{"compound": "double perovskite TaScBa2O6", "space_group": "Fm-3m", "method": "PET-OMat, on slabs that it relaxed and DFT didn't", "Wulff-averaged surface energy from slabs optimized solely with a machine-learned force field [J/m^2]": 1.08, "percentage of total facet area on the dominant form of the equilibrium habit, from slabs relaxed by a machine-learned force field (MLFF) alone [%]": 34, "flatness of the equilibrium crystal shape from slabs relaxed only with a machine-learned interatomic potential": 1, "equilibrium crystal shape (ECS) elongation from MLIP-only slab relaxations": 1, "sphericity of the equilibrium crystal shape (MLIP-only slab relaxation)": 0.96}
{"compound": "BiPdLa", "space_group": "F-43m", "system": "(110) face", "method": "r2SCAN+rVV10", "surface energy per unit area [J/m^2]": 1.14}
{"compound": "Al2O3: α-Al2O3 with 1 Hf and 1 Mg added, and 3 Al removed, in charge state −1, structure 934268", "method": "r²SCAN", "E − E_initial [eV]": -0.25}
{"compound": "Ag2PdO2", "space_group": "Immm", "method": "r2SCAN+rVV10", "V/N [A^3/atom]": 13.3, "lab value": "volume = 13.56 Å³/atom (diffraction)"}
{"compound": "cubic perovskite barium titanium oxide", "method": "r²SCAN", "theoretical density [g/cm³]": 6.08, "formation energy ΔE_cp relative to the most competing phases [meV per atom]": 9, "cohesive energy E_c [eV atom⁻¹]": 6.45, "lab value": "density = 6.02 g/cm³ (cubic)"}
{"compound": "SnSe (dopant: Na, doping density: 10^18.9/cm³, growth: 400 °C at anion share 1)", "method": "HSE (33% exact exchange)", "acceptor level above the valence band maximum [eV]": 0.00300}
{"compound": "Ru4AcB4", "space_group": "P42/n", "method": "r²SCAN", "V/N [A^3/atom]": 13.0}
{"compound": "Mn3Zr3SiAs2", "space_group": "P-62m", "method": "r²SCAN", "E_f [eV atom⁻¹]": -0.87}